Simulation summary

formula  space group  case  theory  remark  result  measured
Cr2AgYO8  I-4  hole carriers  HSE06 with spin–orbit coupling  The holes are so heavy that they may hop rather than move in bands, which the calculation assumes  highest power factor over relaxation time (300 K) 11 ×10¹⁰ W/(m K² s); highest power factor over relaxation time (600 K) 12 ×10¹⁰ W/(m K² s); highest power factor over relaxation time (900 K) 12 ×10¹⁰ W/(m K² s)  -
CuLi2Sb  F-43m  -  HSE06  -  electronic permittivity 13.3; refractive index 3.64; birefringence 0.000; reflectance below the gap 0.324; electronic polarisability 12.0 Å³ per formula unit  -
BiYCaSe4  P2/m  CB electrons  r2SCAN with spin–orbit coupling  -  highest power factor over relaxation time (300 K) 8.8 ×10¹⁰ W/(m K² s); highest power factor over relaxation time (600 K) 19 ×10¹⁰ W/(m K² s); highest power factor over relaxation time (900 K) 28 ×10¹⁰ W/(m K² s)  -
Ni4Ti3Sb4  I-42m  600 K  r²SCAN  -  cubic forces at classical thermal displacements percent of harmonic 20; four phonon percent of heat carrying phonons scattering 4; tunnelling percent of conductivity 3  -
Au3Sc  Pmmn  -  PBEsol with spin–orbit coupling  -  highest phonon energy 28 meV  -
defect chalcopyrite CdGa2Te4  I-4  holes  HSE06 with spin–orbit coupling  -  highest power factor over relaxation time (with a coefficient of at least 100 microvolt per K, 300 K) 5.7 ×10¹⁰ W/(m K² s)  -
GaGeO3  P-31m  holes  HSE06 with spin–orbit coupling  -  Seebeck coefficient at 900 K (doping 1e+18 per cm³) 750 μV/K; Seebeck coefficient at 900 K (doping 1e+19 per cm³) 552 μV/K; Seebeck coefficient at 900 K (doping 1e+20 per cm³) 356 μV/K; Seebeck coefficient at 900 K (doping 1e+21 per cm³) 172 μV/K  -
La3CuSnS7  P63  at 300 K  r²SCAN  -  lattice thermal conductivity (a) 1.8 W/(m K); lattice thermal conductivity (b) 1.8 W/(m K); lattice thermal conductivity (c) 2.0 W/(m K)  -
CrCu2S4  I-42m  600 K  r2SCAN+rVV10  -  median speed (heat carriers along the best direction) 2.4 km/s; median lifetime (heat carriers along the best direction) 5.6 ps  -
CaLaAgSi3  Fmmm  -  r²SCAN  -  electron phonon coupling lambda 0.51; three lowest branches share of lambda 8 %; superconducting temperature 1.5 K; superconducting temperature anisotropic 1.7 K; superconducting temperature by McMillan's formula 1.6 K; superconducting temperature by Allen and Dynes formula 1.7 K  -
Li8N2Te  I4_1md  -  r²SCAN  -  highest polar longitudinal frequency 638 cm-1  -
rodolicoite (FePO4)  -  -  HSE06  -  electronic permittivity 2.99; refractive index 1.73; birefringence 0.044; reflectance below the gap 0.071; electronic polarisability 7.91 Å³ per formula unit  FePO4 (phase not stated): refractive index 1.77 (at 589 nm, greatest principal value)
Al2Ga2La  I4/mmm  -  r²SCAN  -  highest phonon energy 35 meV  -
GaSr2BaO4F  I4/mcm  -  r²SCAN  -  isochoric specific heat at 298 K 0.412 J/(g K)  -
Zr5Sn3P  P63/mcm  -  r²SCAN  -  rms displacement along one axis at 298 K (Zr) 0.069 Å; rms displacement along one axis at 298 K (Sn) 0.071 Å; rms displacement along one axis at 298 K (P) 0.073 Å  -
bonattite (CuSO4·3H2O)  -  -  r²SCAN  -  volume 8.8 Å³ per atom  volume 8.83 Å³/atom (100 K, diffraction)